Calculated properties

PET-OMat-S (machine-learned potential) predicts that CsNiS2 in R-3m has a V/N of 22.2 A^3/atom.

TM gives monoclinic NbAs2 in C2/m, No. 12 a V/N of 17.7 A^3/atom. As measured, NbAs2 (C2/m) has a volume of 18.01 Å³/atom (295 K, diffraction).

hybrid DFT (HSE06) gives cubic Zr6Al2BC in Fm-3m, No. 225 (1/1 SL) (remark: doubtful: the average over energy may be far from the value at the Fermi level itself, and can even change the other way) a near-Fermi-level density of states (DOS, window half-width ≈ 0.4 eV) of 0.373 states/eV per atom.

PET-OMat-S (machine-learned potential) predicts that rhombohedral Sc2AsS in R-3m, No. 166 has a bulk modulus B_0 of 88 GPa.